First-principles data

Formula	Space group	Theory	Remark	Average volume per atom [Å³ per atom]	lab value
hexagonal InGaO3	No. 194	BEEF-vdW	-	12.1	volume = 11.42 Å³/atom (diffraction)
rock-salt ThC	No. 225	revTPSS	-	19.0	-
A15 V3Si	-	DFT (r2SCAN)	-	12.8	volume = 13.24 Å³/atom (diffraction)
monoclinic Li2In2SiS6	No. 9	rVV10	-	22.3	volume = 21.87 Å³/atom (296 K, diffraction)
orthorhombic KGaSnSe4	No. 23	r2SCAN+D3	-	30.4	-
orthorhombic SiP	No. 36	PET-MAD (a learned potential that was trained on r2SCAN), at its own relaxed structure and not DFT's	-	21.5	volume = 20.64 Å³/atom (293 K, diffraction)
half-Heusler HfPdSn	-	optB86b-vdW	-	21.0	volume = 20.83 Å³/atom (diffraction)
hexagonal BaSn5	No. 191	PBE+D3	-	29.3	-
rhombohedral Cr2(SO4)3	No. 148	vdW-DF3-opt2	-	12.3	volume = 12.30 Å³/atom (diffraction)
1T-PtS2	-	BLYP	it relaxed far from the starting structure	41.3	volume = 18.26 Å³/atom (diffraction)
monoclinic MoF5	No. 12	vdW-DF2	-	14.9	volume = 14.65 Å³/atom (diffraction)
Cu2Sb-type Mn2Sb	-	B3LYP	-	20.9	volume = 18.17 Å³/atom (diffraction)